First-principles data

Within GGA-PBE, Hf2TiNbN4 (P2/m) is found to have a volume of 11.0 Å³ per atom.

B4Co3LaO12 (R32) (+3% biaxial strain parallel to (0001)) was studied in GGA-PBEsol, where its volume equals 9.5 Å³ per atom.

Within GFN1-xTB (tight binding), CGe3Si4 (Amm2) (-1.6% strain applied along the [010] axis) is found to have a volume of 19.6 Å³ per atom.

Within GGA-PBE, Al5Cu5Ni2Zr (Imm2) is found to have a volume of 13.7 Å³ per atom.

Within GGA-PBE, C2N3Nb6Si (Amm2) (+0.8% strain applied along the [001] axis) is found to have a volume of 12.2 Å³ per atom.

Within LDA, Cd3MgSe7Zn3 (R3m) is found to have a volume of 24.9 Å³ per atom.

Experiment gives PbS (Fm-3m) at ambient pressure a volume of 26.06 Å³/atom (250 K, diffraction). galena (PbS) (P = 4 GPa) was studied in GGA-PBEsol, where its volume equals 24.2 Å³ per atom.

ordered Sc0.75Al0.25N (R-3m) was studied in GGA-PBEsol, where its volume equals 10.4 Å³ per atom.

PbSiGe2 (P-4m2) (+1% biaxial strain in the (001) plane) was studied in r²SCAN, where its volume equals 26.3 Å³ per atom.

Within SevenNet-l3i5 (machine-learned potential), CoFeNi6 (R-3m) is found to have a volume of 10.9 Å³ per atom.

As measured, unstrained ZnO (P63mc) has a volume of 11.90 Å³/atom (293 K, diffraction). Within PET-MAD-S 1.6 (machine-learned potential), ZnO (F-43m) (+2% biaxial strain in the (111) plane) is found to have a volume of 12.1 Å³ per atom.

CoCu (P4/nmm) was studied in EAM (force field), where its volume equals 11.5 Å³ per atom.

Ca2Fe2O5Sr (Immm) was studied in PBE+U, where its volume equals 13.8 Å³ per atom.

zinc-blende SiGe (F-43m) was studied in GGA-PBEsol, where its volume equals 21.5 Å³ per atom.

Experimentally, unstrained Al2Ti (Cmmm) has a volume of 16.09 Å³/atom (diffraction). Within EAM (force field), Al2Ti (Cmmm) (+1.5% biaxial strain parallel to (001)) is found to have a volume of 17.3 Å³ per atom.

Experiment gives LiS2Ti (P-3m1) a volume of 16.03 Å³/atom (diffraction). Within GGA-PBEsol, 1T-LiS2Ti (P-3m1) is found to have a volume of 15.3 Å³ per atom.